## La3Ni6Zn5 [Immm]
r2SCAN results
calculated band-gap energy: 0.00 eV

## zinc-blende ZnSe [F-43m]
HSE06 results
calculated band-gap energy: 2.42 eV
measured: band gap = 2.8 eV (cubic)

## V5Se4 [I4/m]
PBEsol results
calculated band-gap energy: 0.00 eV

## double perovskite Ba2YBiO6 [Fm-3m]
HSE06 results
calculated band-gap energy: 3.86 eV

## MgP2Sn [I-42d]
an optimally tuned hybrid with spin-orbit coupling results
calculated band-gap energy: 2.22 eV

## Cu3Sn [Cmcm]
r2SCAN results
calculated band-gap energy: 0.00 eV
measured: Cu3Sn (phase not stated): band gap = 0 eV (a metal, no gap)

## ScAlO3 perovskite [Pnma]
evGW0 results
calculated band-gap energy: 8.20 eV

## BiLa3O6 [Ia-3]
HSE06 results
calculated band-gap energy: 3.51 eV

## LiN3Si2 [Cmc21]
DD-r2SCANH results
calculated band-gap energy: 7.63 eV
measured: band gap = 6.4 eV (powder)

## Be2Ge2P3Sb [C2]
HSE06 results
calculated band-gap energy: 1.07 eV

## TiFe [Pm-3m]
r2SCAN results
calculated band-gap energy: 0.00 eV
measured: band gap = 0 eV (CsCl type, a metal, no gap)

## Rb2Se2O7 [C2/c]
r2SCAN results
calculated band-gap energy: 4.07 eV

## CuS2Sc [P3m1]
TASK results
calculated band-gap energy: 1.39 eV
measured: band gap = 2.05 eV (powder, diffuse reflection spectroscopy)

## Mg2N3Ta [Cmc21]
HSE06 results
calculated band-gap energy: 4.17 eV

## BaGe2 [Pnma]
HSE06 results
calculated band-gap energy: 0.93 eV
measured: band gap = 1.0 eV (orthorhombic)

## AlCOSc [P63mc]
GW (G0W0 from r2SCAN) results
calculated band-gap energy: 2.58 eV

## As6Ca5Ga2 [Pbam]
HSE06 results
calculated band-gap energy: 0.70 eV

## CdLa2O4 [Pnma]
DD-RSH-CAM with spin-orbit coupling results
calculated band-gap energy: 4.68 eV

## SrLaN4 [P4/mmm]
r2SCAN results
calculated band-gap energy: 0.00 eV

## CuIn3P2S2 [P-4m2]
DD-r2SCANH with spin-orbit coupling results
calculated band-gap energy: 0.89 eV

## HfK2O3 [Pnma]
HSE06 results
calculated band-gap energy: 5.20 eV

## MAX-phase AlNTi2
r2SCAN results
calculated band-gap energy: 0.00 eV
measured: band gap = 0 eV (MAX phase, a metal, no gap)

## Ba2S4Ti [Pnma]
TASK results
calculated band-gap energy: 2.96 eV

## calcite-type BGaO3 [R-3c]
HSE06 results
calculated band-gap energy: 6.26 eV